DFT results

Compound; Space group; Case; Method; Remark; Result; lab value
ordered Cd0.75Hg0.25S0.25Te0.75; P3m1, trigonal; uniaxial ε_[11-20] = -1.5%, ε⊥ = 0; hybrid DFT (HSE06); -; theoretical electronic band gap 0.34 eV; -
RhAl3; Pm-3n, cubic; -; hybrid DFT (HSE06); -; theoretical electronic band gap 0.00 eV; -
AgAlTe2; Pmn21, orthorhombic; +1.6% equibiaxial strain in (100), other strain components zero; hybrid DFT (HSE06); -; "theoretical Eg^dir 0.691 eV; strain-induced change in total energy 4.303 meV per atom; half-trace of the in-plane stress tensor (compression negative) 1.374 GPa"; unstrained AgAlTe2 (I-42d): band gap 2.27 eV (300 K, room-temperature measurement quoted from Tell et al.)
ordered K0.25Na0.25Li0.5BeP; C2/m, monoclinic; -; vdW-DF2; -; atomic volume 17.2 Å³/atom; -
RaSrSTe; R3m, rhombohedral; -; DFT (r2SCAN); -; "wavenumber of the lowest-lying optical phonon at the Brillouin zone centre (negative if imaginary) 67.36 cm⁻¹; one-third of the trace of the high-frequency dielectric tensor 4.884; zero-frequency electronic refractive index (directional average) 2.210; birefringence Δn (ne − no) 0.001"; -
ScTi2Zn6; P6/mmm, hexagonal; fixed ScZr2Zn6 cell; DFT-PBEsol; -; density of states within about 0.2 eV of the Fermi energy 0.856 states/eV per atom; -
D022 MoNi3; I4/mmm; -; EAM (force field); -; "C11 136.3 GPa; C12 198.1 GPa; C13 127.5 GPa; C33 159.7 GPa; C44 90.60 GPa"; -
Sc3SeS2; Immm, orthorhombic; -; DFT-PBEsol; without LO-TO splitting; highest phonon wavenumber at q = 0 (without LO–TO splitting) 335 cm⁻¹; -
TiSi5C6; P3m1, trigonal; -; DFT-PBEsol; -; formation energy from the elements -0.20 eV/atom; -
ordered GaAs0.5Sb0.5; Cm, monoclinic; +1.5% axial strain in the [100] direction; DFT (r2SCAN); -; wavenumber of the lowest-lying optical phonon at the Brillouin zone centre (negative if imaginary) 51.65 cm⁻¹; -
ordered Mg0.75Cd0.25S0.25Se0.25Te0.5; Cm, monoclinic; -; vdW-DF2; doubtful; harmonic average of the effective mass of holes over crystal directions 0.521 mₑ; -
VCuAl; I4mm, tetragonal; -; PET-OMAD-S (machine-learned potential); -; wavenumber of the lowest-lying optical phonon at the Brillouin zone centre (negative if imaginary) 185.8 cm⁻¹; -
WIrTiAl; F-43m; on the lattice of NbIrTiAl; HISS; -; theoretical electronic band gap 0.00 eV; -
2H-MoTe2; P63/mmc, hexagonal; under 3 GPa; r²SCAN+rVV10; -; "unit cell dimension a 3.500 Å; c-axis length 13.66 Å; mass density 8.047 g/cc; avg. NN distance rNN 2.708 Å; smallest first-neighbour distance of tellurium 2.708 Å; longest Te–X distance (X = first-shell neighbor) 2.708 Å"; "MoTe2 (hexagonal, P63/mmc) at ambient pressure: density 7.78 g/cm³ (powder, theoretical density from lattice constants); MoTe2 (P63/mmc) at ambient pressure: a = 3.52, c = 13.91 Å (single crystal, 100 K, single-crystal X-ray diffraction)"
ordered Sn0.5Ge1.5O3; R3, rhombohedral; -; r²SCAN+rVV10; -; "unit cell dimension a 5.032 Å; mass density 5.054 g/cc; avg. NN distance rNN 1.932 Å; smallest first-neighbour distance of germanium 1.903 Å; longest Ge–X distance (X = first-shell neighbor) 1.977 Å"; -
YZr3N4; Pm-3m, cubic; -; OFR2; -; formation energy from the elements -1.96 eV/atom; -
V2In; I4/mmm, tetragonal; -3% isotropic strain within the (001) plane; N12; -; theoretical electronic band gap 0.00 eV; -
Mg3PBr3; Pm-3m, cubic; -; DFT-PBEsol; -; formation energy from the elements -1.21 eV/atom; -
Zr2RuZn; P4/mmm, tetragonal; -; DFT (r2SCAN); -; "density of states within about 0.2 eV of the Fermi energy 0.391 states/eV per atom; direction-averaged Drude plasma frequency 3.275 eV; in-plane Drude plasma frequency 3.274 eV; Drude ħω_p (c-axis component) 3.277 eV; ρ × λ (directional average) 22.76 10⁻¹⁶ Ω m²; basal-plane ρλ 24.28 10⁻¹⁶ Ω m²"; -
B2 MnPd; Pm-3m; -2.4% biaxial strain in the (001) plane; rev-vdW-DF2; not the ground state; magnetization M 2.22 μ_B/atom; -
Ta2W2MoN5; P3m1, trigonal; uniaxial ε_[0001] = +2.4%, ε⊥ = 0; hybrid DFT (HSE06); -; "density of states within about 0.2 eV of the Fermi energy 0.370 states/eV per atom; strain-induced change in total energy 13.11 meV per atom; uniaxial stress (tension positive) 16.40 GPa"; -
MgAlIn2; I-4m2; +3% biaxial strain in the (001) plane, other dimensions held; MACE-MPA-0 (machine-learned potential); -; wavenumber of the lowest-lying optical phonon at the Brillouin zone centre (negative if imaginary) 75.49 cm⁻¹; -
Ba3Fe2S6; I4/mmm, tetragonal; -; DFT (r2SCAN); not the ground state; wavenumber of the lowest-lying optical phonon at the Brillouin zone centre (negative if imaginary) 43.39 cm⁻¹; -
CaNiCu4; P-6m2, hexagonal; -; SevenNet-0 (machine-learned potential); -; "GH 40.13 GPa; Young's modulus (Voigt–Reuss–Hill average) 106.5 GPa; C11 140.7 GPa; C12 71.04 GPa; C13 77.45 GPa; C33 204.6 GPa"; -
delafossite CuInO2; R-3m; +2.4% shear strain between [0001] and [1-100]; DFT (r2SCAN); -; "strain-induced change in total energy 0.462 meV per atom; shear stress 0.451 GPa"; -
ordered Mg0.75Zn0.25Te; I-42m, tetragonal; -; r²SCAN+rVV10; -; theoretical electronic band gap 2.68 eV; -
Sr2PdAgP2; P-6m2, hexagonal; -; DFT (r2SCAN); -; atomic volume 22.7 Å³/atom; -
Al2B3As3Sb2; Imm2; -; MACE-MPA-0 (machine-learned potential); doubtful: it relaxed to a cell whose proportions differ from the given one's by over 8%; bulk modulus B0 86 GPa; -
YScCu2; Fm-3m, cubic; -; hybrid DFT (HSE06); -; bulk modulus B0 76 GPa; -
LiHfIrGe; F-43m; -; B3PW91; -; theoretical Eg^dir 2.598 eV; -
wurtzite InN; P63mc, hexagonal; shear strain of +4.5% between the [1-100] and [0001] directions; DFT-PBEsol; -; "avg. NN distance rNN 2.154 Å; smallest first-neighbour distance of nitrogen 2.153 Å; longest N–X distance (X = first-shell neighbor) 2.167 Å"; -
In2Ga3As2Sb3; R3m; -; hybrid DFT (HSE06); -; atomic volume 28.9 Å³/atom; -